Simulation summary

r2SCAN meta-GGA predicts that NiPt4Ga2 (space group Ibam, no. 72) has a V/N of 14.5 Å3/atom.
r2SCAN meta-GGA gives Y3Hg2Ga4Ge2 (space group P-3m1, no. 164) a V/N of 21.9 Å3/atom.
r2SCAN+rVV10 gives CsCuBeTe2 (space group Pbcm, no. 57) a V/N of 27.4 Å3/atom.
r2SCAN meta-GGA gives NiRu3Al4 (space group P4/mmm, no. 123) a V/N of 12.9 Å3/atom.
r2SCAN meta-GGA gives NiGe (space group P213, no. 198) a V/N of 12.8 Å3/atom. Measurements on NiGe (Pnma) find a volume of 13.40 Å³/atom (diffraction).
r2SCAN meta-GGA gives Ti6ZnAl (space group P-6m2, no. 187) a V/N of 16.5 Å3/atom.
r2SCAN+rVV10 predicts that YO(O2) (space group C2/m) has a V/N of 14.3 Å3/atom.
r2SCAN meta-GGA predicts that Li2MgNi3O8 (space group P4332, no. 212) has a V/N of 9.3 Å3/atom.